Compound, Symmetry, Case, Method, Result, experiment
C18CuK17N18O18, C2, -, "a learned potential, harmonic, on a structure that the potential relaxed and DFT didn't", "lowest zone-center optical phonon frequency (MLIP, imaginary shown as negative) 49 1/cm; ML-potential frequency of the top Gamma-point phonon excluding the LO shift 1599 1/cm; lowest phonon frequency at cell-doubling wavevectors from a machine-learning potential (negative if imaginary) 30 1/cm; imaginary soft-mode frequency from an ML potential (most negative value, 0 if none) 0 1/cm; upper limit of the phonon spectrum predicted by an ML potential 1601 1/cm; first moment of the normalised phonon DOS from a machine-learned potential 580 1/cm", -
AuO6Y3, Pbam, -, "a learned potential, harmonic, on a structure that the potential relaxed and DFT didn't", "lowest zone-center optical phonon frequency (MLIP, imaginary shown as negative) 29 1/cm; ML-potential frequency of the top Gamma-point phonon excluding the LO shift 735 1/cm; lowest phonon frequency at cell-doubling wavevectors from a machine-learning potential (negative if imaginary) -81 1/cm; imaginary soft-mode frequency from an ML potential (most negative value, 0 if none) -81 1/cm; upper limit of the phonon spectrum predicted by an ML potential 747 1/cm", -
MoSi7Se8S7F, P1, -, "a learned potential, harmonic, on a structure that the potential relaxed and DFT didn't", "lowest zone-center optical phonon frequency (MLIP, imaginary shown as negative) 53 1/cm; ML-potential frequency of the top Gamma-point phonon excluding the LO shift 707 1/cm; lowest phonon frequency at cell-doubling wavevectors from a machine-learning potential (negative if imaginary) 20 1/cm; imaginary soft-mode frequency from an ML potential (most negative value, 0 if none) 0 1/cm; upper limit of the phonon spectrum predicted by an ML potential 709 1/cm; first moment of the normalised phonon DOS from a machine-learned potential 262 1/cm", -
CaNdNiO6Ta, Pc, -, "a learned potential, harmonic, on a structure that the potential relaxed and DFT didn't", "lowest zone-center optical phonon frequency (MLIP, imaginary shown as negative) 79 1/cm; ML-potential frequency of the top Gamma-point phonon excluding the LO shift 787 1/cm; lowest phonon frequency at cell-doubling wavevectors from a machine-learning potential (negative if imaginary) 62 1/cm; imaginary soft-mode frequency from an ML potential (most negative value, 0 if none) 0 1/cm; upper limit of the phonon spectrum predicted by an ML potential 789 1/cm; first moment of the normalised phonon DOS from a machine-learned potential 333 1/cm", -
Al3Cs6F14H4Rb3, Immm, -, "a learned potential, harmonic, on a structure that the potential relaxed and DFT didn't", "lowest zone-center optical phonon frequency (MLIP, imaginary shown as negative) 50 1/cm; ML-potential frequency of the top Gamma-point phonon excluding the LO shift 1536 1/cm; lowest phonon frequency at cell-doubling wavevectors from a machine-learning potential (negative if imaginary) 31 1/cm; imaginary soft-mode frequency from an ML potential (most negative value, 0 if none) 0 1/cm; upper limit of the phonon spectrum predicted by an ML potential 1536 1/cm; first moment of the normalised phonon DOS from a machine-learned potential 318 1/cm", -
C25Sc6V24, C2/m, -, "a learned potential, harmonic, on a structure that the potential relaxed and DFT didn't", "lowest zone-center optical phonon frequency (MLIP, imaginary shown as negative) 164 1/cm; ML-potential frequency of the top Gamma-point phonon excluding the LO shift 793 1/cm; lowest phonon frequency at cell-doubling wavevectors from a machine-learning potential (negative if imaginary) 91 1/cm; imaginary soft-mode frequency from an ML potential (most negative value, 0 if none) 0 1/cm; upper limit of the phonon spectrum predicted by an ML potential 793 1/cm; first moment of the normalised phonon DOS from a machine-learned potential 445 1/cm", -
Ba3O6W, R-3, -, "a learned potential, harmonic, on a structure that the potential relaxed and DFT didn't", "lowest zone-center optical phonon frequency (MLIP, imaginary shown as negative) 72 1/cm; ML-potential frequency of the top Gamma-point phonon excluding the LO shift 802 1/cm; lowest phonon frequency at cell-doubling wavevectors from a machine-learning potential (negative if imaginary) -28 1/cm; imaginary soft-mode frequency from an ML potential (most negative value, 0 if none) -28 1/cm; upper limit of the phonon spectrum predicted by an ML potential 802 1/cm", -
Co21Cu6Al25Ge2, R-3m, -, "a learned potential, harmonic, on a structure that the potential relaxed and DFT didn't", "lowest zone-center optical phonon frequency (MLIP, imaginary shown as negative) 93 1/cm; ML-potential frequency of the top Gamma-point phonon excluding the LO shift 365 1/cm; lowest phonon frequency at cell-doubling wavevectors from a machine-learning potential (negative if imaginary) 43 1/cm; imaginary soft-mode frequency from an ML potential (most negative value, 0 if none) 0 1/cm; upper limit of the phonon spectrum predicted by an ML potential 375 1/cm; first moment of the normalised phonon DOS from a machine-learned potential 244 1/cm", -
CaO3Sr, P4/nmm, -, "a learned potential, harmonic, on a structure that the potential relaxed and DFT didn't", "lowest zone-center optical phonon frequency (MLIP, imaginary shown as negative) 74 1/cm; ML-potential frequency of the top Gamma-point phonon excluding the LO shift 940 1/cm; lowest phonon frequency at cell-doubling wavevectors from a machine-learning potential (negative if imaginary) 45 1/cm; imaginary soft-mode frequency from an ML potential (most negative value, 0 if none) 0 1/cm; upper limit of the phonon spectrum predicted by an ML potential 940 1/cm; first moment of the normalised phonon DOS from a machine-learned potential 288 1/cm", -
AlGa4La2LuO12, I41/acd, -, "a learned potential, harmonic, on a structure that the potential relaxed and DFT didn't", "lowest zone-center optical phonon frequency (MLIP, imaginary shown as negative) 76 1/cm; ML-potential frequency of the top Gamma-point phonon excluding the LO shift 792 1/cm; lowest phonon frequency at cell-doubling wavevectors from a machine-learning potential (negative if imaginary) 70 1/cm; imaginary soft-mode frequency from an ML potential (most negative value, 0 if none) 0 1/cm; upper limit of the phonon spectrum predicted by an ML potential 792 1/cm; first moment of the normalised phonon DOS from a machine-learned potential 370 1/cm", -
GdO28Sn2TaV8, Pc, -, "a learned potential, harmonic, on a structure that the potential relaxed and DFT didn't", "lowest zone-center optical phonon frequency (MLIP, imaginary shown as negative) 19 1/cm; ML-potential frequency of the top Gamma-point phonon excluding the LO shift 1071 1/cm; lowest phonon frequency at cell-doubling wavevectors from a machine-learning potential (negative if imaginary) -28 1/cm; imaginary soft-mode frequency from an ML potential (most negative value, 0 if none) -28 1/cm; upper limit of the phonon spectrum predicted by an ML potential 1072 1/cm", -
HfO8Ta2Zn, C2/c, -, "a learned potential, harmonic, on a structure that the potential relaxed and DFT didn't", "lowest zone-center optical phonon frequency (MLIP, imaginary shown as negative) 65 1/cm; ML-potential frequency of the top Gamma-point phonon excluding the LO shift 864 1/cm; lowest phonon frequency at cell-doubling wavevectors from a machine-learning potential (negative if imaginary) 50 1/cm; imaginary soft-mode frequency from an ML potential (most negative value, 0 if none) 0 1/cm; upper limit of the phonon spectrum predicted by an ML potential 908 1/cm; first moment of the normalised phonon DOS from a machine-learned potential 372 1/cm", -
F24Mo3Se, R-3, -, "a learned potential, harmonic, on a structure that the potential relaxed and DFT didn't", "lowest zone-center optical phonon frequency (MLIP, imaginary shown as negative) -6 1/cm; ML-potential frequency of the top Gamma-point phonon excluding the LO shift 792 1/cm; lowest phonon frequency at cell-doubling wavevectors from a machine-learning potential (negative if imaginary) -36 1/cm; imaginary soft-mode frequency from an ML potential (most negative value, 0 if none) -36 1/cm; upper limit of the phonon spectrum predicted by an ML potential 809 1/cm", -
BaLiO3, C2/m, -, "a learned potential, harmonic, on a structure that the potential relaxed and DFT didn't", "lowest zone-center optical phonon frequency (MLIP, imaginary shown as negative) -76 1/cm; ML-potential frequency of the top Gamma-point phonon excluding the LO shift 886 1/cm; lowest phonon frequency at cell-doubling wavevectors from a machine-learning potential (negative if imaginary) -75 1/cm; imaginary soft-mode frequency from an ML potential (most negative value, 0 if none) -76 1/cm; upper limit of the phonon spectrum predicted by an ML potential 889 1/cm", -
Ca10F63LaPd10, P3, -, "a learned potential, harmonic, on a structure that the potential relaxed and DFT didn't", "lowest zone-center optical phonon frequency (MLIP, imaginary shown as negative) 19 1/cm; ML-potential frequency of the top Gamma-point phonon excluding the LO shift 690 1/cm; imaginary soft-mode frequency from an ML potential (most negative value, 0 if none) 0 1/cm; upper limit of the phonon spectrum predicted by an ML potential 695 1/cm; first moment of the normalised phonon DOS from a machine-learned potential 303 1/cm; first phononic band gap edge ratio from a machine-learned interatomic potential (upper/lower, 1 when there is no gap) 1.21", -
Sr5Mg8Hg4PbAs12, C2/m, element: Pb, "a learned potential, harmonic, on a structure that the potential relaxed and DFT didn't", "lowest zone-center optical phonon frequency (MLIP, imaginary shown as negative) 25 1/cm; ML-potential frequency of the top Gamma-point phonon excluding the LO shift 292 1/cm; lowest phonon frequency at cell-doubling wavevectors from a machine-learning potential (negative if imaginary) 20 1/cm; imaginary soft-mode frequency from an ML potential (most negative value, 0 if none) 0 1/cm; upper limit of the phonon spectrum predicted by an ML potential 303 1/cm; first moment of the normalised phonon DOS from a machine-learned potential 150 1/cm", -
AgF6V, C2/m, -, "a learned potential, harmonic, on a structure that the potential relaxed and DFT didn't", "lowest zone-center optical phonon frequency (MLIP, imaginary shown as negative) -21 1/cm; ML-potential frequency of the top Gamma-point phonon excluding the LO shift 680 1/cm; lowest phonon frequency at cell-doubling wavevectors from a machine-learning potential (negative if imaginary) -19 1/cm; imaginary soft-mode frequency from an ML potential (most negative value, 0 if none) -26 1/cm; upper limit of the phonon spectrum predicted by an ML potential 781 1/cm", -
elpasolite AgBiBr6Cs2, -, at: X, "a learned potential, harmonic, on a structure that the potential relaxed and DFT didn't", "lowest zone-center optical phonon frequency (MLIP, imaginary shown as negative) -19 1/cm; ML-potential frequency of the top Gamma-point phonon excluding the LO shift 184 1/cm; lowest phonon frequency at cell-doubling wavevectors from a machine-learning potential (negative if imaginary) -17 1/cm; imaginary soft-mode frequency from an ML potential (most negative value, 0 if none) -19 1/cm; upper limit of the phonon spectrum predicted by an ML potential 191 1/cm; octahedral tilt mode frequency (machine-learned potential, negative if imaginary) -19 1/cm", "highest zone-centre phonon 175 cm⁻¹ (single crystal, Raman spectroscopy at 532 nm)"
Y5AlSi6O21, C2, -, "a learned potential, harmonic, on a structure that the potential relaxed and DFT didn't", "lowest zone-center optical phonon frequency (MLIP, imaginary shown as negative) 66 1/cm; ML-potential frequency of the top Gamma-point phonon excluding the LO shift 1106 1/cm; lowest phonon frequency at cell-doubling wavevectors from a machine-learning potential (negative if imaginary) 47 1/cm; imaginary soft-mode frequency from an ML potential (most negative value, 0 if none) 0 1/cm; upper limit of the phonon spectrum predicted by an ML potential 1152 1/cm; first moment of the normalised phonon DOS from a machine-learned potential 472 1/cm", -
Al8As5Ga2P5, P1, -, "a learned potential, harmonic, on a structure that the potential relaxed and DFT didn't", "lowest zone-center optical phonon frequency (MLIP, imaginary shown as negative) 80 1/cm; ML-potential frequency of the top Gamma-point phonon excluding the LO shift 446 1/cm; lowest phonon frequency at cell-doubling wavevectors from a machine-learning potential (negative if imaginary) 55 1/cm; imaginary soft-mode frequency from an ML potential (most negative value, 0 if none) 0 1/cm; upper limit of the phonon spectrum predicted by an ML potential 476 1/cm; first moment of the normalised phonon DOS from a machine-learned potential 266 1/cm", -
BeS3Zn2, Cmc21, element: Be, "a learned potential, harmonic, on a structure that the potential relaxed and DFT didn't", "lowest zone-center optical phonon frequency (MLIP, imaginary shown as negative) 84 1/cm; ML-potential frequency of the top Gamma-point phonon excluding the LO shift 562 1/cm; lowest phonon frequency at cell-doubling wavevectors from a machine-learning potential (negative if imaginary) 68 1/cm; imaginary soft-mode frequency from an ML potential (most negative value, 0 if none) 0 1/cm; upper limit of the phonon spectrum predicted by an ML potential 605 1/cm; first moment of the normalised phonon DOS from a machine-learned potential 280 1/cm", -
F36Ga8GdIn3, P321, element: Gd, "a learned potential, harmonic, on a structure that the potential relaxed and DFT didn't", "lowest zone-center optical phonon frequency (MLIP, imaginary shown as negative) 66 1/cm; ML-potential frequency of the top Gamma-point phonon excluding the LO shift 677 1/cm; lowest phonon frequency at cell-doubling wavevectors from a machine-learning potential (negative if imaginary) 43 1/cm; imaginary soft-mode frequency from an ML potential (most negative value, 0 if none) 0 1/cm; upper limit of the phonon spectrum predicted by an ML potential 678 1/cm; first moment of the normalised phonon DOS from a machine-learned potential 304 1/cm", -
Hf3O8Sn, C2/c, -, "a learned potential, harmonic, on a structure that the potential relaxed and DFT didn't", "lowest zone-center optical phonon frequency (MLIP, imaginary shown as negative) 62 1/cm; ML-potential frequency of the top Gamma-point phonon excluding the LO shift 788 1/cm; lowest phonon frequency at cell-doubling wavevectors from a machine-learning potential (negative if imaginary) 49 1/cm; imaginary soft-mode frequency from an ML potential (most negative value, 0 if none) 0 1/cm; upper limit of the phonon spectrum predicted by an ML potential 819 1/cm; first moment of the normalised phonon DOS from a machine-learned potential 370 1/cm", -
K2NaRuO5, P3121, -, "a learned potential, harmonic, on a structure that the potential relaxed and DFT didn't", "lowest zone-center optical phonon frequency (MLIP, imaginary shown as negative) -79 1/cm; ML-potential frequency of the top Gamma-point phonon excluding the LO shift 784 1/cm; lowest phonon frequency at cell-doubling wavevectors from a machine-learning potential (negative if imaginary) -75 1/cm; imaginary soft-mode frequency from an ML potential (most negative value, 0 if none) -79 1/cm; upper limit of the phonon spectrum predicted by an ML potential 798 1/cm", -
calcium ferrite-type MgAl2O4, Pnma, element: Mg, "a learned potential, harmonic, on a structure that the potential relaxed and DFT didn't", "lowest zone-center optical phonon frequency (MLIP, imaginary shown as negative) 121 1/cm; ML-potential frequency of the top Gamma-point phonon excluding the LO shift 877 1/cm; lowest phonon frequency at cell-doubling wavevectors from a machine-learning potential (negative if imaginary) 93 1/cm; imaginary soft-mode frequency from an ML potential (most negative value, 0 if none) 0 1/cm; upper limit of the phonon spectrum predicted by an ML potential 958 1/cm; first moment of the normalised phonon DOS from a machine-learned potential 469 1/cm", "MgAl2O4 (cubic spinel, Fd-3m): highest zone-centre phonon 768 cm⁻¹ (single crystal, confocal Raman)"
NaO, Pa-3, -, "a learned potential, harmonic, on a structure that the potential relaxed and DFT didn't", "lowest zone-center optical phonon frequency (MLIP, imaginary shown as negative) -106 1/cm; ML-potential frequency of the top Gamma-point phonon excluding the LO shift 863 1/cm; lowest phonon frequency at cell-doubling wavevectors from a machine-learning potential (negative if imaginary) -99 1/cm; imaginary soft-mode frequency from an ML potential (most negative value, 0 if none) -106 1/cm; upper limit of the phonon spectrum predicted by an ML potential 863 1/cm", "NaO (P-62m): highest zone-centre phonon 793 cm⁻¹ (powder, Raman spectroscopy)"
PbCu7W8O32, C2, element: Pb, "a learned potential, harmonic, on a structure that the potential relaxed and DFT didn't", "lowest zone-center optical phonon frequency (MLIP, imaginary shown as negative) 62 1/cm; ML-potential frequency of the top Gamma-point phonon excluding the LO shift 931 1/cm; lowest phonon frequency at cell-doubling wavevectors from a machine-learning potential (negative if imaginary) 20 1/cm; imaginary soft-mode frequency from an ML potential (most negative value, 0 if none) 0 1/cm; upper limit of the phonon spectrum predicted by an ML potential 937 1/cm; first moment of the normalised phonon DOS from a machine-learned potential 380 1/cm", -
BaSr(O2)2, C2/m, -, "a learned potential, harmonic, on a structure that the potential relaxed and DFT didn't", "lowest zone-center optical phonon frequency (MLIP, imaginary shown as negative) -53 1/cm; ML-potential frequency of the top Gamma-point phonon excluding the LO shift 899 1/cm; lowest phonon frequency at cell-doubling wavevectors from a machine-learning potential (negative if imaginary) -129 1/cm; imaginary soft-mode frequency from an ML potential (most negative value, 0 if none) -129 1/cm; upper limit of the phonon spectrum predicted by an ML potential 903 1/cm", -
Br4Ge2Se4Si, P2221, -, "a learned potential, harmonic, on a structure that the potential relaxed and DFT didn't", "lowest zone-center optical phonon frequency (MLIP, imaginary shown as negative) 21 1/cm; ML-potential frequency of the top Gamma-point phonon excluding the LO shift 502 1/cm; lowest phonon frequency at cell-doubling wavevectors from a machine-learning potential (negative if imaginary) 10 1/cm; imaginary soft-mode frequency from an ML potential (most negative value, 0 if none) 0 1/cm; upper limit of the phonon spectrum predicted by an ML potential 508 1/cm; first moment of the normalised phonon DOS from a machine-learned potential 167 1/cm", -
GeHo2MgO6, P21/c, -, "a learned potential, harmonic, on a structure that the potential relaxed and DFT didn't", "lowest zone-center optical phonon frequency (MLIP, imaginary shown as negative) 90 1/cm; ML-potential frequency of the top Gamma-point phonon excluding the LO shift 708 1/cm; lowest phonon frequency at cell-doubling wavevectors from a machine-learning potential (negative if imaginary) 73 1/cm; imaginary soft-mode frequency from an ML potential (most negative value, 0 if none) 0 1/cm; upper limit of the phonon spectrum predicted by an ML potential 720 1/cm; first moment of the normalised phonon DOS from a machine-learned potential 368 1/cm", -